First-principles data

β-Zr (space group Im-3m), at 0.5 GPa; DFT (PBEsol); DOS near EF (about ±0.2 eV) 1.819 states/eV per atom; mean Fermi velocity ⟨vF⟩ 4.011 10⁵ m/s
orthorhombic HfSnS₄ (space group Cmmm), (001) plane strained biaxially by +2%, remaining dimensions unchanged; DFT-LDA (remark: doubtful); DOS near EF (about ±0.2 eV) 0.118 states/eV per atom
hexagonal FeNi (space group P-6m2); rVV10; DOS near EF (about ±0.2 eV) 0.929 states/eV per atom; mean Fermi velocity ⟨vF⟩ 3.136 10⁵ m/s; spin polarization near EF -54.05 %; largest local spin magnetic moment μ_spin 2.475 Bohr magnetons; vs experimental value: Fe0.5Ni0.5 (alloy, Fm-3m): ordered moment 2.54 μB (single crystal, for Fe, 300 K, disordered, neutron scattering)
hexagonal Li₆CTe (space group P-6m2); PBE+SOC; DOS near EF (about ±0.2 eV) 0.102 states/eV per atom
tetragonal AuZr₂ (space group I4/mmm), with the lattice vectors of CuZr₂; DFT (PBE) (remark: doubtful); DOS near EF (about ±0.2 eV) 0.496 states/eV per atom
orthorhombic AgAs₂ (space group Pnnm); DFT (PBEsol); DOS near EF (about ±0.2 eV) 0.256 states/eV per atom
cubic Ba₂MgIrO₆ (space group Fm-3m); SCAN (remark: not the ground state); DOS near EF (about ±0.2 eV) 0.860 states/eV per atom; largest local spin magnetic moment μ_spin 0.000 Bohr magnetons
tetragonal PtCu (space group P4/mmm), at 12 GPa; WC; DOS near EF (about ±0.2 eV) 0.883 states/eV per atom; mean Fermi velocity ⟨vF⟩ 4.035 10⁵ m/s
BaFe2PbO6 (space group P4/mmm), -0.8% biaxial strain in the (001) plane; DFT (PBEsol) (remark: doubtful); DOS near EF (about ±0.2 eV) 0.251 states/eV per atom; spin polarization near EF -9.08 %; E(ε) − E(0) 1.494 meV per atom
rocksalt ZrN (space group Fm-3m); DFT (PBEsol); DOS near EF (about ±0.2 eV) 0.327 states/eV per atom; mean Fermi velocity ⟨vF⟩ 10.35 10⁵ m/s; Young's modulus E in the Hill approximation 406.9 GPa; elastic stiffness constant C12 108.6 GPa; elastic stiffness constant C44 123.2 GPa; vs experimental value: Young's modulus 510 GPa (fcc), C12 88 GPa (rock salt), C44 138 GPa (rock salt)
tetragonal Pt₂CuAl (space group P4/mmm), uniaxial strain ε = +2.4% along [001]; r2SCAN+rVV10; DOS near EF (about ±0.2 eV) 0.208 states/eV per atom
rhombohedral ordered Ta₀.₂Nb₀.₈C (space group R-3m); LDA (VWN) (remark: doubtful: the k-mesh, or the interpolation on it, may be too coarse); DOS near EF (about ±0.2 eV) 0.386 states/eV per atom
cubic MgCuZn₂ (space group Fm-3m); PW91; DOS near EF (about ±0.2 eV) 0.233 states/eV per atom; mean Fermi velocity ⟨vF⟩ 12.40 10⁵ m/s
orthorhombic NbP (space group Pnma); DFT (PBE); DOS near EF (about ±0.2 eV) 0.386 states/eV per atom
hexagonal Mg₂Ag₃In₃ (space group P-6m2), biaxial ε∥ = -2.4%, (0001) plane; DFT (PBE); DOS near EF (about ±0.2 eV) 0.290 states/eV per atom; E(ε) − E(0) 5.608 meV per atom; average of the two in-plane principal stresses (tension taken as positive) -1.672 GPa
TaPt2Te6 (space group C2/m), at 3 GPa; r2SCAN+D3(BJ); DOS near EF (about ±0.2 eV) 0.442 states/eV per atom
tetragonal Fe₂Co₂N (space group P4/mmm), biaxial ε∥ = +1.6%, (001) plane; DFT (PBE); DOS near EF (about ±0.2 eV) 0.911 states/eV per atom; spin polarization near EF -57.56 %; largest local spin magnetic moment μ_spin 2.299 Bohr magnetons; E(ε) − E(0) 6.117 meV per atom; average of the two in-plane principal stresses (tension taken as positive) 5.672 GPa
cubic Rh (space group Fm-3m); DFT (PBE); DOS near EF (about ±0.2 eV) 1.381 states/eV per atom; mean Fermi velocity ⟨vF⟩ 5.861 10⁵ m/s; arithmetic mean of the Voigt and Reuss shear moduli 155.4 GPa; Young's modulus E in the Hill approximation 388.4 GPa; elastic stiffness constant C11 415.4 GPa; elastic stiffness constant C12 180.1 GPa; vs experimental value: shear modulus 147.1 GPa (fcc), Young's modulus 378.93 GPa (A1), C11 413 GPa (fcc, 300 K), C12 193.5 GPa (single crystal, 300 K)
tetragonal ordered Ba₀.₅Sr₀.₅NbO₃ (space group P4/mmm); AM05; DOS near EF (about ±0.2 eV) 0.251 states/eV per atom
TiMo5 (space group P4/mmm), +1% uniaxial strain along [100]; DFT (PBE) (remark: doubtful: the k-mesh, or the interpolation on it, may be too coarse); DOS near EF (about ±0.2 eV) 0.556 states/eV per atom
tetragonal Mg₂Co₃Cu₃C₂ (space group P-4m2), at 7.5 GPa; DFT (PBEsol); DOS near EF (about ±0.2 eV) 0.580 states/eV per atom
GeBi2Se4 (space group R-3m); DFT-LDA; DOS near EF (about ±0.2 eV) 0.442 states/eV per atom; arithmetic mean of the Voigt and Reuss shear moduli 18.48 GPa; Young's modulus E in the Hill approximation 50.03 GPa; elastic stiffness constant C11 79.48 GPa; elastic stiffness constant C12 34.81 GPa; elastic stiffness constant C13 52.53 GPa
hexagonal Ru₆Ge₂Si (space group P-6); DFT-LDA; DOS near EF (about ±0.2 eV) 0.814 states/eV per atom
orthorhombic PbSi₃Ge₄ (space group Pmm2); r2SCAN meta-GGA (remark: doubtful); DOS near EF (about ±0.2 eV) 0.027 states/eV per atom
hexagonal ordered Hf₀.₅Zr₀.₅N (space group P-6m2); DFT (PBE); DOS near EF (about ±0.2 eV) 0.270 states/eV per atom; arithmetic mean of the Voigt and Reuss shear moduli 151.7 GPa; Young's modulus E in the Hill approximation 379.6 GPa; elastic stiffness constant C11 494.6 GPa; elastic stiffness constant C12 143.3 GPa; elastic stiffness constant C13 120.0 GPa
HgPBr (space group Cm); PBEsol+D3(BJ); DOS near EF (about ±0.2 eV) 0.132 states/eV per atom
CdZnTe2 (space group R-3m); vdW-DF-cx; DOS near EF (about ±0.2 eV) 0.440 states/eV per atom; mean Fermi velocity ⟨vF⟩ 5.321 10⁵ m/s
Zr2NbV2Re (space group C2/m); optB86b-vdW; DOS near EF (about ±0.2 eV) 1.118 states/eV per atom
hexagonal TiSe (space group P6₃/mmc), with the lattice vectors of TiS; DFT (PBE); DOS near EF (about ±0.2 eV) 0.472 states/eV per atom
Hg2SnSe2Te (space group Imm2); WC; DOS near EF (about ±0.2 eV) 0.298 states/eV per atom
trigonal SnMoTe₄ (space group P3m1); rSCAN; DOS near EF (about ±0.2 eV) 0.555 states/eV per atom
monoclinic CoNiAl₂ (space group P2/m), biaxial ε∥ = +1.5%, (010) plane; DFT (PBE); DOS near EF (about ±0.2 eV) 0.681 states/eV per atom; mean Fermi velocity ⟨vF⟩ 3.429 10⁵ m/s; spin polarization near EF -39.97 %; largest local spin magnetic moment μ_spin 0.838 Bohr magnetons; E(ε) − E(0) 4.156 meV per atom; average of the two in-plane principal stresses (tension taken as positive) 3.789 GPa